DFT results

DFT-r2SCAN gives tetragonal ordered Mo0.5W1.5Ta [#123] a cell volume per atom of 16.4 A^3/atom.
DFT-HSE06 predicts that trigonal InAl3P3Sb [#156] has a calculated band gap of 1.05 eV.
DFT-r2SCAN predicts that Au2HgCl2Br2 [C2] (on the lattice of Ag2HgCl2Br2) (remark: without LO-TO splitting) has an ω_max(Γ) of 300 cm-1.
DFT-r2SCAN predicts that rhombohedral ordered MgS0.5Te0.5 [#160] has a cell volume per atom of 27.8 A^3/atom.
rMS-RPBEl gives tetragonal Ti3Au [#123] a density of states N(E) averaged over approximately EF ± 0.2 eV of 1.000 states/eV per atom and a mean carrier speed at the Fermi energy of 2.034 10⁵ m/s.
DFT-r2SCAN predicts that rhombohedral CdInSbTe [#160] (remark: without LO-TO splitting) has an ω_max(Γ) of 178 cm-1.
rVV10 gives trigonal ordered PtSe1.5Te0.5 [#156] (at 2 gigapascals) a lowest q = 0 optical phonon frequency ν_opt (minus sign if imaginary) of 40.43 cm-1.
DFT-HSE06 gives monoclinic NbNiPt [#15] (+4.5% equibiaxial strain in (001)) a density of states N(E) averaged over approximately EF ± 0.2 eV of 0.527 states/eV per atom, a total energy per atom referenced to zero strain of 71.72 meV atom⁻¹ and a ⟨σ∥⟩ (tension positive) of 16.10 GPa.
rMS-RPBEl predicts that tetragonal Cs2NiF5 [#123] (uniaxial strain ∥ [001]: -3.6%) has a maximum local spin moment of 0.751 Bohr magnetons.
DFT-HSE06 predicts that monoclinic ZrV2TaN4 [#10] has a magnetic moment of 0.41 μB/atom.
DFT-r2SCAN predicts that trigonal Li2Ta2SeS3 [#156] has a unit-cell parameter a of 3.383 Å, a c-axis length of 13.11 Å, a density ρ of 7.041 g cm⁻³, an avg. NN distance rNN of 2.521 Å, a shortest center-to-vertex distance in the Se coordination polyhedron of 2.592 Å and a longest Se–neighbour distance in the first coordination sphere of 2.658 Å.
DFT-PBEsol predicts that orthorhombic Ca2ThS4 [#65] (remark: doubtful) has a hole conductivity effective mass (directional harmonic mean) of 1.305 m_e.
PBEsol on HSE06 bands + spin-orbit coupling predicts that tetragonal ordered Na0.5Li1.5Te [#115] has a μn (directional avg., T = 300 K) of 61.43 cm² V⁻¹ s⁻¹, a μe in the basal plane at 300 K of 63.92 cm² V⁻¹ s⁻¹ and a c-axis component of the electron mobility tensor at 300 K of 56.45 cm² V⁻¹ s⁻¹.
DD-r2SCANH+SOC gives tetragonal CsRbPdH4 [#118] a calculated band gap of 5.95 eV.
vdW-DF2 gives tetragonal ordered In0.5Al0.5P [#115] (+2% equibiaxial strain in (001)) a cell volume per atom of 25.2 A^3/atom.
DFT-r2SCAN gives tetragonal CuAu2In [#123] (lattice parameters set to PdAu2In values) a density of states N(E) averaged over approximately EF ± 0.2 eV of 0.293 states/eV per atom and a mean carrier speed at the Fermi energy of 12.17 10⁵ m/s.
PET-OMat-S (machine-learned potential) gives Mg6SiO8 [Fm-3m] a bulk modulus K of 143 GPa.
DFT-r2SCAN predicts that tetragonal Cs2K2OI2 [#139] (remark: without LO-TO splitting) has an ω_max(Γ) of 263 cm-1.
DFT (LDA) gives Ir2NiSi6 [P-3m1] (on the lattice of Co2NiSi6) a density of states N(E) averaged over approximately EF ± 0.2 eV of 0.207 states/eV per atom.
DFT-HSE06 predicts that hexagonal Ti2NAs [#194] has a cell volume per atom of 12.6 A^3/atom.
DFT (LDA) gives rhombohedral CdHfN2 [#166] (-0.8% equibiaxial strain in (0001)) a total energy per atom referenced to zero strain of 2.468 meV atom⁻¹ and a ⟨σ∥⟩ (tension positive) of -3.775 GPa.
HISS predicts that monoclinic BeZnCdTe3 [#9] has a cell volume per atom of 28.0 A^3/atom.
DFT-PBEsol predicts that cubic Rb2CdZnF6 [#225] has a static relative permittivity of 9.5.
DFT-r2SCAN predicts that tetragonal ordered Zn0.5Cd0.5S [#123] has a density ρ of 5.444 g cm⁻³, an avg. NN distance rNN of 2.641 Å, an average bond length from Cd to its 6 closest atoms of 2.642 Å and an average bond length from Zn to its 6 closest atoms of 2.642 Å.
DD-RSH-CAM predicts that tetragonal K2InH5 [#123] has a calculated lowest direct band-gap energy E_dir of 3.849 eV.
DFT-HSE06 predicts that monoclinic Li2CrOF5 [#8] (remark: without LO-TO splitting) has an ω_max(Γ) of 1052 cm-1.
DFT-HSE06 predicts that CaSb2TiO6 [R3] has a calculated lowest direct band-gap energy E_dir of 4.061 eV.
SevenNet-l3i5 (machine-learned potential) gives monoclinic Lu4N2O3 [#12] a cell volume per atom of 14.6 A^3/atom.
DFT (LDA) gives hexagonal potassium antimonide a calculated lowest direct band-gap energy E_dir of 0.485 eV. Experiment gives it a band gap of 1.1 eV (hexagonal, Na3As type, n-type).
DFT-r2SCAN predicts that WC-type zirconium monotelluride has a unit-cell parameter a of 3.807 Å, a c-axis length of 3.869 Å, a density ρ of 7.485 g cm⁻³ and an avg. NN distance rNN of 2.928 Å. Measurements on it find a = 3.763, c = 3.862 Å (diffraction).
TPSS predicts that trigonal CaSnTeO6 [#149] has a cell volume per atom of 13.8 A^3/atom.
DFT-r2SCAN predicts that monoclinic W2AlGaS8 [#8] has a highest Γ-point phonon frequency of the simulation cell of 459.0 cm-1 and a WAlS4–WGaS4 mixing energy (C2/m endmembers as reference) of 0.242 meV atom⁻¹.